DFT results

cubic Na3AuO (space group Pm-3m) / r2SCAN / mean lattice thermal conductivity at 300 K 2.065 W/(m K) / mean lattice thermal conductivity at 300 K with a single isotope of each element 2.067 W/(m K)
tetragonal ordered Ga0.2Al0.8N (space group I4/m), ε_[001] = +1.5%, uniaxial / PET-OMAD-S (machine-learned potential) / mean lattice thermal conductivity at 300 K 21.61 W/(m K) / lattice thermal conductivity across the c axis at 300 K 21.05 W/(m K) / lattice thermal conductivity along the c axis at 300 K 22.74 W/(m K) / mean lattice thermal conductivity at 300 K with a single isotope of each element 21.75 W/(m K)
zinc-blende InP / PBEsol / mean lattice thermal conductivity at 300 K 65.87 W/(m K) / mean lattice thermal conductivity at 300 K with a single isotope of each element 66.59 W/(m K); vs observed: thermal conductivity 0.68 W/(cm K) (300 K, n-type)
Al5P4As (space group I-4), at 1.5 GPa / PET-OMat-S (machine-learned potential) / mean lattice thermal conductivity at 300 K 40.42 W/(m K) / lattice thermal conductivity across the c axis at 300 K 40.83 W/(m K) / lattice thermal conductivity along the c axis at 300 K 39.62 W/(m K) / mean lattice thermal conductivity at 300 K with a single isotope of each element 40.42 W/(m K)
Cd2SO (space group P-4m2) / r2SCAN (remark: doubtful: two programs disagree under PBEsol) / mean lattice thermal conductivity at 300 K 7.444 W/(m K) / lattice thermal conductivity across the c axis at 300 K 8.809 W/(m K) / lattice thermal conductivity along the c axis at 300 K 4.715 W/(m K) / mean lattice thermal conductivity at 300 K with a single isotope of each element 7.627 W/(m K)
zinc-blende ZnSe (space group F-43m) / PET-MAD-S 1.6 (machine-learned potential) / mean lattice thermal conductivity at 300 K 20.95 W/(m K) / mean lattice thermal conductivity at 300 K with a single isotope of each element 22.31 W/(m K); vs observed: thermal conductivity 0.19 W/(cm K) (300 K, lattice part)
tetragonal Bi2O2Se (space group I4/mmm), P = 2.5 GPa / PET-OMAD-S (machine-learned potential) / mean lattice thermal conductivity at 300 K 3.594 W/(m K) / lattice thermal conductivity across the c axis at 300 K 4.340 W/(m K) / lattice thermal conductivity along the c axis at 300 K 2.102 W/(m K) / mean lattice thermal conductivity at 300 K with a single isotope of each element 3.636 W/(m K); vs observed: Bi2O2Se (I4/mmm) at ambient pressure: thermal conductivity 1 W/(m K) (polycrystal, 295 K, measured total); Bi2O2Se (I4/mmm) at ambient pressure: thermal conductivity 1.74 W/(m K) (single crystal, in the basal plane, 300 K, frequency-domain thermoreflectance), thermal conductivity 0.92 W/(m K) (single crystal, along c, 300 K, frequency-domain thermoreflectance)
Si7Sn (space group I-42m) / PET-OMat-S (machine-learned potential) / mean lattice thermal conductivity at 300 K 36.66 W/(m K) / lattice thermal conductivity across the c axis at 300 K 39.05 W/(m K) / lattice thermal conductivity along the c axis at 300 K 31.89 W/(m K) / mean lattice thermal conductivity at 300 K with a single isotope of each element 39.78 W/(m K)